Computed values

Si2S3Cl2 in C2/m by optB86b-vdW -> interlayer sliding barrier 0.80 meV/Å², sliding energy barrier (higher value if there are two interlayer gaps) 1.18 meV/Å²
C15 NbCr2 in Fd-3m by r²SCAN -> formation energy from the elements 0.2 eV per atom [measured: formation enthalpy -0.03006 eV/atom (drop solution calorimetry)]
CoCu2Be8Al in R3m by r²SCAN -> net spin moment 0.0 μB per atom
Zn2SiO4-I, Co_{Zn} defect by the study of a defect in HSE06 (in r2SCAN's lattice) -> donor level below the CBM (HSE06) 3.53 eV, HSE06 ionization energy of the deepest defect level, measured from the nearer band edge 1.30 eV
orthorhombic LiGaS2 by r²SCAN -> ε∞ (r2SCAN) 4.54
Fe5Al8 in R-3m by r²SCAN -> formation energy from the elements -0.2 eV per atom
Na15LiRh8F48 in P3 by r²SCAN (remark: the magnetic order is undecided) -> largest atomic magnetic moment 0.58 μ_B, magnetisation μ0M 0.00 T, energy by which FM order is favored over the best competing order -1 meV per magnetic atom
YRh3 in R-3m, (10-11) face by r²SCAN -> surface energy 2.0 J/m^2